DFT results

When VTaTiC₃ [P3m1] is calculated with PET-OMat-S (machine-learned potential), the frequency of the lowest Γ-point optical mode (negative values denote imaginary frequencies) is 134.5 cm^-1. We ran DFT (r2SCAN) on a sheet of TlGaS2 and found that its frequency of the lowest Γ-point optical mode (negative values denote imaginary frequencies) is 49.14 cm^-1. When InS [P6₃/mmc] is calculated with PET-OMAD-S+D3(BJ) (machine-learned potential), the frequency of the lowest Γ-point optical mode (negative values denote imaginary frequencies) is 24.07 cm^-1. We ran DFT-PBE on MgHgF4 [Cmmm] (+1.6% biaxial strain in the (100) plane, other dimensions held) and found that its frequency of the lowest Γ-point optical mode (negative values denote imaginary frequencies) is 51.32 cm^-1 and its one-third of the trace of the high-frequency dielectric tensor is 2.658. We ran DFT (r2SCAN) on FeB-type TiSi (uniaxial ε_[001] = +3%, ε⊥ = 0) and found that its frequency of the lowest Γ-point optical mode (negative values denote imaginary frequencies) is 163.7 cm^-1. When InGaSe2 [P4/mmm] is calculated with SevenNet-l3i5 (machine-learned potential), the frequency of the lowest Γ-point optical mode (negative values denote imaginary frequencies) is 54.39 cm^-1. Experiment gives unstrained WS2 (3R, R3m) an electronic permittivity of 6.8 (along c, from reflectance at 0.83 um, at liquid-nitrogen temperature). Experiment gives unstrained WS2 (P63/mmc) a refractive index of 3.75 (at 1550 nm, in the basal plane, spectroscopic ellipsometry). We ran PBE+D3(BJ) on WS₂ [P6₃/mmc] (-2.4% biaxial strain parallel to (0001)) and found that its frequency of the lowest Γ-point optical mode (negative values denote imaginary frequencies) is 30.72 cm^-1, its one-third of the trace of the high-frequency dielectric tensor is 11.53 and its zero-frequency electronic refractive index (directional average) is 3.396. We ran DFT-PBEsol on SnSi₃C₄ [Amm2] (-1.6% axial strain in the [100] direction) and found that its frequency of the lowest Γ-point optical mode (negative values denote imaginary frequencies) is 149.8 cm^-1. We ran DFT-PBEsol on cubic Li₃Bi and found that its frequency of the lowest Γ-point optical mode (negative values denote imaginary frequencies) is 167.9 cm^-1. When BaMg₃Al₂Nb₂O₁₂ [I4mm] is calculated with SevenNet-l3i5 (machine-learned potential), the frequency of the lowest Γ-point optical mode (negative values denote imaginary frequencies) is -184.7 cm^-1. We ran DFT-PBEsol on In₂GaAlP₄ [Cm] ((001) plane strained biaxially by -3%, remaining dimensions unchanged) and found that its frequency of the lowest Γ-point optical mode (negative values denote imaginary frequencies) is 46.38 cm^-1, its one-third of the trace of the high-frequency dielectric tensor is 9.945 and its zero-frequency electronic refractive index (directional average) is 3.154. When GeSi₃ [Pmn2₁] (-1.5% biaxial strain parallel to (001)) is calculated with GFN1-xTB (tight binding), the frequency of the lowest Γ-point optical mode (negative values denote imaginary frequencies) is 79.38 cm^-1. We ran DFT (r2SCAN) on LiIn₂Sn [Fm3̄m] and found that its frequency of the lowest Γ-point optical mode (negative values denote imaginary frequencies) is 69.83 cm^-1. When In₅GaAs₆ [P4̄m2] (external pressure of 1 GPa) is calculated with DFT (r2SCAN), the frequency of the lowest Γ-point optical mode (negative values denote imaginary frequencies) is 40.49 cm^-1. When ZnSnPAs [I2₁2₁2₁] is calculated with MACE-MPA-0+D3(BJ) (machine-learned potential), the frequency of the lowest Γ-point optical mode (negative values denote imaginary frequencies) is 75.05 cm^-1. We ran PET-OMat-S (machine-learned potential) on NiAg₂Cu₄ [I4mm] and found that its frequency of the lowest Γ-point optical mode (negative values denote imaginary frequencies) is 71.02 cm^-1. We ran r2SCAN+D3(BJ) on 3R-GaSe ((0001) plane strained biaxially by +2.4%, remaining dimensions unchanged) and found that its frequency of the lowest Γ-point optical mode (negative values denote imaginary frequencies) is 61.07 cm^-1. We ran PET-MAD-S 1.6+D3(BJ) (machine-learned potential) on Al₄TeSe₂S [P3m1] (keeping the Ga₄TeSe₂S lattice) and found that its frequency of the lowest Γ-point optical mode (negative values denote imaginary frequencies) is 26.34 cm^-1. When Li2CoGeO4 [P2/m] is calculated with rigid-ion Morse (force field), the frequency of the lowest Γ-point optical mode (negative values denote imaginary frequencies) is -103.8 cm^-1. When KNa₂AgO₂ [I4mm] is calculated with PBE+D3, the frequency of the lowest Γ-point optical mode (negative values denote imaginary frequencies) is 92.21 cm^-1. We ran PET-OMat-S+D3(BJ) (machine-learned potential) on Na₂CdSe₂ [Ibam] and found that its frequency of the lowest Γ-point optical mode (negative values denote imaginary frequencies) is 49.85 cm^-1. When Ni₄GeSi₃ [Pm] is calculated with PET-OMat-S (machine-learned potential), the frequency of the lowest Γ-point optical mode (negative values denote imaginary frequencies) is 137.3 cm^-1. We ran SevenNet-0 (machine-learned potential) on In₂GaAlS₆ [R3] and found that its frequency of the lowest Γ-point optical mode (negative values denote imaginary frequencies) is 43.43 cm^-1. We ran MACE-MPA-0 (machine-learned potential) on Pb₂NbSnO₆ [Fm3̄m] and found that its frequency of the lowest Γ-point optical mode (negative values denote imaginary frequencies) is -164.5 cm^-1. When cinnabar HgTe [P3₁21] (external pressure of 4 GPa) is calculated with MACE-MPA-0 (machine-learned potential), the frequency of the lowest Γ-point optical mode (negative values denote imaginary frequencies) is 27.21 cm^-1. We ran DFT (LDA) on In3P2Sb [P3m1] and found that its frequency of the lowest Γ-point optical mode (negative values denote imaginary frequencies) is 35.34 cm^-1. We ran MACE-MPA-0 (machine-learned potential) on Na₆CTe [P6̄m2] and found that its frequency of the lowest Γ-point optical mode (negative values denote imaginary frequencies) is -55.18 cm^-1. When SnSi₃ [P3m1] (+1.2% axial strain in the [11̄00] direction) is calculated with DFT (LDA), the frequency of the lowest Γ-point optical mode (negative values denote imaginary frequencies) is 70.79 cm^-1. When InGaAsSb [Pmm2] is calculated with rev-vdW-DF2 (remark: doubtful: the pseudopotential, basis or grid may have caused an error), the frequency of the lowest Γ-point optical mode (negative values denote imaginary frequencies) is -28.75 cm^-1. When AgCu2Sn [P-6m2] is calculated with PET-OMat-S (machine-learned potential), the frequency of the lowest Γ-point optical mode (negative values denote imaginary frequencies) is 72.54 cm^-1. We ran optB88-vdW on CdHgSe₂ [P3m1] (-1.2% axial strain in the [11̄00] direction) and found that its frequency of the lowest Γ-point optical mode (negative values denote imaginary frequencies) is 24.27 cm^-1. When MgZnO₂ [P3m1] (external pressure of 1.5 GPa) is calculated with DFT-PBEsol, the frequency of the lowest Γ-point optical mode (negative values denote imaginary frequencies) is 130.4 cm^-1 and the one-third of the trace of the high-frequency dielectric tensor is 3.787.